Calculations on Te substituting for Se (site 1 of 3) in Sn2PtS3Se3 (space group P3m1) (1 in 12) with HISS yield a calculated largest energy gap near the Fermi level of 0.915 eV and a calculated gap between the highest occupied and lowest unoccupied levels of 0.915 eV.
Calculations on substitutional zirconium on the gadolinium site in gadolinium titanate pyrochlore (1 in 8) with r²SCAN yield a calculated largest energy gap near the Fermi level of 3.157 eV and a calculated gap between the highest occupied and lowest unoccupied levels of 0.000 eV. In experiments on undoped Gd2Ti2O7 (cubic pyrochlore, Fd-3m), the band gap is 3.5 eV.
Calculations on substitutional selenium on the arsenic site in ZnBa₂AsSb (space group P2₁/m) (25% Se) with PBEsol+U yield a calculated largest energy gap near the Fermi level of 0.337 eV and a calculated gap between the highest occupied and lowest unoccupied levels of 0.000 eV.
Calculations on substitutional iodine on the sulfur site (site 3 of 3) in Cd₃S₂Te (space group Fdd2) (1 in 8) with PBEsol yield a calculated largest energy gap near the Fermi level of 0.585 eV and a calculated gap between the highest occupied and lowest unoccupied levels of 0.000 eV.
With HSE06, we obtain for N substituting for O (3-fold site) in V2O5 (space group C2/m) (1 in 20) a calculated largest energy gap near the Fermi level of 2.671 eV, a calculated gap between the highest occupied and lowest unoccupied levels of 2.671 eV, a net spin magnetic moment per cell of 1 μ_B and a maximum site-projected spin moment of 0.600 μ_B. In the lab, undoped V2O5 (Pmmn) shows an optical gap of 2.31 eV (powder, diffuse reflectance).
With HSE06, we obtain for a neutral cadmium-on-tellurium antisite defect (site 2 of 5) in Cd₄Mg₂SeTe₅ (space group P3m1) (48-atom cell) a calculated largest energy gap near the Fermi level of 0.918 eV.
Calculations on As substituting for Bi in Sr2Ca2SbBiO (space group I4mm) (1 in 5) with BEEF-vdW yield a calculated largest energy gap near the Fermi level of 0.900 eV and a calculated gap between the highest occupied and lowest unoccupied levels of 0.900 eV.
Calculations on Li substituting for Bi in skippenite (Bi2Se2Te) (space group R-3m) (1 in 14) with LDA yield a calculated largest energy gap near the Fermi level of 0.799 eV and a calculated gap between the highest occupied and lowest unoccupied levels of 0.000 eV. When undoped Bi2Se2Te (alloy, R-3m) is measured, the band gap is 0.25 eV (ARPES at 10-80 K).
With mTASK, we obtain for substitutional niobium on the molybdenum site (site 2 of 2) in MoBa₃O₆ (space group R3̄) (1 in 4) a calculated largest energy gap near the Fermi level of 3.383 eV and a calculated gap between the highest occupied and lowest unoccupied levels of 0.000 eV.
Calculations on substitutional arsenic on the phosphorus site (next to 1 B) in AlInBP₃ (space group P3m1) (1 in 27) with r2SCAN+SOC yield a calculated largest energy gap near the Fermi level of 0.365 eV and a calculated gap between the highest occupied and lowest unoccupied levels of 0.365 eV.
With LDA, we obtain for Na₃Fr₂Br₅ (space group C2/m) a calculated largest energy gap near the Fermi level of 3.410 eV and a calculated gap between the highest occupied and lowest unoccupied levels of 3.410 eV.
Calculations on a neutral In interstitial in Ba3InSe4Cl (space group I4/mcm) (36-atom cell) with HSE06 (remark: doubtful: a missing or small moment may come from starting with too little spin, or none) yield a calculated largest energy gap near the Fermi level of 1.397 eV and a calculated gap between the highest occupied and lowest unoccupied levels of 0.000 eV.